Crystal & Symmetry & Case & experiment & Functional & Remark & Result \\
\hline
La4MgOS6 & P63mc & uniaxial [0001] strain of +3% & - & PBE0 & - & calculated minimum direct band gap 4.597 eV \\
tantalum monophosphide & I41md & - & - & r²SCAN & - & volume per atom 15.8 Å³ per atom \\
cubic caesium hexafluoroaluminate & - & uniaxial [110] strain of +1% & unstrained Cs3AlF6 (Fm-3m): volume = 20.26 Å³/atom (diffraction) & r²SCAN & - & volume per atom 19.9 Å³ per atom \\
Pb2SSe & R-3m & - & - & LDA & - & shear modulus (VRH average) 35.60 GPa; isotropic Young's modulus in the Voigt–Reuss–Hill (VRH) scheme 89.64 GPa; ν_VRH 0.259; polycrystalline longitudinal sound velocity 3.594 km s⁻¹; transverse elastic wave velocity in the polycrystal 2.050 km s⁻¹; θD^el 229.7 K \\
fcc nickel & - & - & saturation moment per atom = 0.604 μB (extrapolated to 0 K) & GGA-PBEsol & - & magnetic moment per atom 0.67 μ_B/atom \\
yttrium indium nitride (YIn4N5) & Immm & - & - & MACE-MPA-0+D3(BJ) (machine-learned potential) & - & B0 171 GPa \\
tungsten vanadium nitride (W2V5N7) & P-6m2 & - & - & r²SCAN & - & density 9.410 g/cm³; average nearest-neighbor distance 2.089 Å; lattice parameter a 2.789 Å; lattice parameter c 18.87 Å; ⟨dNN⟩ (V site, 6-fold coordination) 2.086 Å \\
zinc tin oxide (ZnSnO2) & P4mm & - & - & PBEsol+D3(BJ) & - & E_f -1.18 eV atom⁻¹ \\
B2PN & P-4m2 & -2.4% biaxial strain in the (001) plane, other dimensions held & - & GFN1-xTB (tight binding) & doubtful & effective mass of electrons 0.60 m0 \\
ordered LiBr0.5Cl0.5 & P4/mmm & - & - & r²SCAN & - & lattice parameter a 3.740 Å; lattice parameter c 5.271 Å; density 2.910 g/cm³; average nearest-neighbor distance 2.635 Å \\
Zr2Sn2SSe7 & Cm & -3% biaxial strain in the (100) plane & - & LDA & - & electronic density of states near the Fermi level (within about 0.4 eV) 0.238 states/eV per atom \\
manganese monotelluride & P63/mmc & - & MnTe (F-43m): highest zone-centre phonon = 190 cm⁻¹ (film, 17 K, Raman scattering) & GGA-PBEsol & not the ground state; without LO-TO splitting & top zone-centre optical mode 177 cm⁻¹ \\
In3Al3N5P & P3m1 & on the lattice of Ga3Al3N5P & - & GGA-PBE & - & average nearest-neighbor distance 1.974 Å; mean first-shell distance at the In site 2.064 Å \\
ThPt2Si2 & I4/mmm & - & - & r²SCAN & - & lowest q = 0 optical phonon frequency ν_opt (minus sign if imaginary) 31.71 cm⁻¹ \\
lanthanum rhodium arsenide (LaRh2As2) & P4/nmm & biaxially strained by +0.75% in the (001) plane & - & GGA-PBE & - & volume per atom 19.1 Å³ per atom \\
PdNiSi2 & Pmc21 & - & - & GGA-PBE & - & lattice parameter a 3.396 Å; cell parameter along the b axis 5.931 Å; lattice parameter c 5.411 Å; density 6.744 g/cm³; average nearest-neighbor distance 2.349 Å; shortest Pd nearest-neighbour distance 2.417 Å \\
Ti2MoC2Si & P63mc & - & - & GGA-PBE & - & lattice parameter a 3.075 Å; lattice parameter c 17.49 Å; density 5.652 g/cm³; average nearest-neighbor distance 2.206 Å \\
Ni8Ge3Si5 & Cm & -2.4% uniaxial strain along [010], other dimensions held & - & GGA-PBEsol & - & calculated E_gap 0.00 eV \\
TaVMoO8 & Cm & +2% uniaxial strain along [001], other dimensions held & - & r²SCAN & - & average nearest-neighbor distance 1.777 Å; shortest V nearest-neighbour distance 1.585 Å; longest V bond length in the first coordination shell 1.721 Å \\
2H-gallium(III) antimonide & - & biaxially strained by +0.5% in the (0001) plane & GaSb (P63mc): band gap = 0.84 eV (nanostructure, monochromated valence EELS onset) & r²SCAN & - & calculated E_gap 0.39 eV \\
Y2Sc2InN5 & R3m & - & - & LDA & - & calculated E_gap 0.50 eV \\
KC & I41/acd & - & - & MACE-MPA-0 (machine-learned potential) & - & second-order elastic constant C44 11.07 GPa; ν_VRH 0.321; polycrystalline longitudinal sound velocity 5.582 km s⁻¹; transverse elastic wave velocity in the polycrystal 2.868 km s⁻¹; θD^el 321.9 K \\
In3AsSb2 & P3m1 & - & - & GGA-PBE & - & volume per atom 34.6 Å³ per atom \\
strontium hafnium bismuth antimonide (SrHfBi2Sb4) & P4/mmm & pressure: 4 GPa & - & GGA-PBE & doubtful: the k-mesh, or the interpolation on it, may be too coarse & DOS at EF 0.735 states/eV per atom \\